DFT results

B2 MgSc (Pm-3m); r2SCAN+rVV10; DOS near E$_F$ (about ±0.2 eV) 1.064 states/eV per atom; average electron speed at the Fermi level 3.622 10⁵ m/s
Mg$_5$Cd$_3$S$_8$ (P$\bar{4}$2m, tetragonal); PBE (remark: doubtful: it includes the strain energy of another functional's geometry); total energy with respect to the P$\bar{4}$-ordered phase 1.038 meV per atom
NbN (Fm$\bar{3}$m, cubic); PBE; mean atomic volume 10.8 Å³ per atom; vs observed: volume 10.52 Å³/atom (diffraction)
ZrCuSi$_2$ (P4/nmm, tetragonal), -1% isotropic strain within the (001) plane; PBE; unit-cell parameter a 3.673 Å; lattice parameter c 9.170 Å; ρ$_{calc}$ 5.664 g cm⁻³; average nearest-neighbour interatomic distance 2.540 Å; shortest bond length from Zr to its first coordination sphere 2.742 Å; maximum first-shell Zr–neighbour separation r$_{max}$ 3.056 Å
LiPF$_6$ (R$\bar{3}$, rhombohedral), +1% isotropic strain within the (0001) plane; PBEsol; effective mass of electrons 0.82 mₑ
t-HfO$_2$, -1.2% uniaxial deformation along [001]; MACE-MPA-0+D3(BJ) (machine-learned potential); strain energy 1.519 meV per atom; uniaxial stress (tension positive) -3.773 GPa
ZnO, sheet; PBE; conduction band minimum below the vacuum level 3.61 eV
MgNi$_4$S$_6$ (R$\bar{3}$, rhombohedral), -1% uniaxial deformation along [0001]; r2SCAN; DOS near E$_F$ (about ±0.4 eV) 0.578 states/eV per atom; strain energy 0.655 meV per atom; uniaxial stress (tension positive) -1.296 GPa
Hf$_4$Ru$_2$BN (P$\bar{3}$m1, trigonal); PBEsol; DOS near E$_F$ (about ±0.2 eV) 0.726 states/eV per atom
InSbSe$_2$Te, sheet; WC; in-plane ⟨Y$_{2D}$⟩ 56.85 N/m
HfZr$_3$O$_8$ (P$\bar{4}$2m, tetragonal), -1% isotropic strain within the (001) plane; PBEsol; unit-cell parameter a 5.010 Å; lattice parameter c 5.188 Å; ρ$_{calc}$ 7.398 g cm⁻³; average nearest-neighbour interatomic distance 2.057 Å; shortest bond length from Zr to its first coordination sphere 2.065 Å; strain component in the direction normal to (001) 0.462 %
Si$_3$Ge$_2$Sn (P3m1, trigonal), +2.25% uniaxial deformation along [1$\bar{1}$00]; PBEsol; strain energy 3.990 meV per atom; uniaxial stress (tension positive) 2.578 GPa
CoNiAl (P3m1, trigonal); EAM (force field) (remark: doubtful: it relaxed to a cell whose proportions differ from the given one's by over 8%); mean atomic volume 12.6 Å³ per atom
Ta$_5$NbC$_6$ (Pmmm, orthorhombic), -1.5% isotropic strain within the (001) plane; PBE; mean atomic volume 11.0 Å³ per atom
B$_4$C$_2$Sn (R3m, rhombohedral); vdW-DF-cx; DOS near E$_F$ (about ±0.2 eV) 0.166 states/eV per atom
WMoN$_2$Br$_2$ (P$\bar{6}$m2, hexagonal), at 20 GPa; PBE+D3(BJ); unit-cell parameter a 2.928 Å; lattice parameter c 10.26 Å; ρ$_{calc}$ 10.19 g cm⁻³; average nearest-neighbour interatomic distance 2.306 Å; shortest bond length from N to its first coordination sphere 2.051 Å; maximum first-shell N–neighbour separation r$_{max}$ 2.324 Å
Nb$_6$PtPd (P4/mmm, tetragonal), +0.5% isotropic strain within the (110) plane; PET-OMAD-S (machine-learned potential); strain energy 0.561 meV per atom; half-trace of the in-plane stress tensor (compression negative) 1.097 GPa
Cs$_3$HoBr$_6$ (Fm$\bar{3}$m, cubic); PBEsol; ρ$_{calc}$ 3.864 g cm⁻³; average nearest-neighbour interatomic distance 3.117 Å; unit-cell parameter a 12.15 Å; avg. NN distance at the Ho site (6 neighbors) 2.748 Å
YInAlGaO$_6$ (R3, rhombohedral), +1% isotropic strain within the (0001) plane; r2SCAN; effective mass of electrons 0.35 mₑ
BaSrTi$_2$O$_6$ (Fm$\bar{3}$m, cubic), +1.5% uniaxial deformation along [111]; rigid-ion Morse (force field); mean atomic volume 12.6 Å³ per atom
Fe$_3$Co$_2$Pd (Cmmm, orthorhombic); PET-OMat-S (machine-learned potential) (remark: without LO-TO splitting); highest optical phonon frequency at Γ 266 1/cm
Au$_2$AsPO$_8$ (C2, monoclinic); PBE; effective mass of electrons 3.12 mₑ
GaTa (Cmmm); r2SCAN; mean atomic volume 16.5 Å³ per atom
Sc$_2$O$_3$ (R3m, rhombohedral); SCAN; mean atomic volume 12.3 Å³ per atom; vs observed: Sc2O3 (Ia-3): volume 11.89 Å³/atom (296 K, diffraction)